Simulation summary

* Pt6HgIn5 (P-6m2): r²SCAN+rVV10 ρ$_{calc}$ 13.26 g/cm^3, formation energy ΔE$_{cp}$ relative to the most competing phases 32 meV atom⁻¹, atomization energy per atom 4.73 eV atom⁻¹, electronic DOS g(E$_F$) 0.30 per eV per atom
* BaTa2O6 (P4/mmm): DFT-r2SCAN ρ$_{calc}$ 7.77 g/cm^3, formation energy ΔE$_{cp}$ relative to the most competing phases 56 meV atom⁻¹, atomization energy per atom 7.12 eV atom⁻¹; vs experimental value: BaTa2O6 (hexagonal, P6/mmm): density 7.65 g/cm³ (experimental density)
* PtGeO$_4$ (P2/m): DFT-r2SCAN theoretical energy gap 0.39 eV
* TiTeS (P3m1): r²SCAN+D4 ρ$_{calc}$ 4.84 g/cm^3, formation energy ΔE$_{cp}$ relative to the most competing phases 14 meV atom⁻¹, electronic DOS g(E$_F$) 0.32 per eV per atom
* KBC7 (P-6m2), temperature: 300: Boltzmann equation in r²SCAN directionally averaged lattice thermal conductivity κ$_L$ at 300 K from the r2SCAN phonon BTE 73.43 W/m·K
* α-germanium telluride (R3m): r²SCAN+D4 electron density-of-states effective mass 0.88 mₑ, smallest vertical gap to the next band up among states near the conduction band edge 0.21 eV, m*$_e$ along the lightest axis 0.11 mₑ, effective electron mass m$_n$* in the direction of largest mass 0.36 mₑ, energy separation to the next conduction band at the CBM 0.28 eV, m*$_{DOS}$,h 1.01 mₑ
* half-Heusler MgPtSn, wavelength: 633, thickness: 10: DFT-PBE colour coordinate b* 47, metric chroma (C*) 47, flat-surface solar absorptance 28 %, visible light transmission (VLT) at 10 nm film thickness 65 %, width of the photon-energy interval showing hyperbolic behaviour 0.00 eV, reflectance difference between polarizations at 633 nm 0 points
* sodium aluminate (Fd$\bar{3}$m): DFT-r2SCAN ρ$_{calc}$ 2.17 g/cm^3; vs experimental value: NaAlO2 (Pna21): density 2.69 g/cm³
* ThMn$_4$As$_4$ (P2/m): DFT-r2SCAN magnetization M 0.00 μB/atom
* Cs2AuF (Pmmm): r²SCAN+rVV10 theoretical minimum direct band gap 1.70 eV
* Ta$_3$SeI$_7$ (P6$_3$mc): rev-vdW-DF2 heat of formation -0.52 eV atom⁻¹
* Zr$_7$Ga (C2/c): r²SCAN, from the Fermi surface average plasma frequency ω$_p$ 2.06 eV
* ammoniated mercury (Pmma): r²SCAN+rVV10 heat of formation -0.45 eV atom⁻¹
* Cd3Se2Br2 (Pmc21): r²SCAN+D4 (remark: or more) largest principal effective mass of holes 50 mₑ
* LuReSi (Pnma): DFT-r2SCAN magnetization M 0.00 μB/atom
* mercury(II) thiocyanate (C2/m): r²SCAN+D4 average volume per atom 19.6 Å^3/atom; vs experimental value: volume 20.12 Å³/atom (diffraction)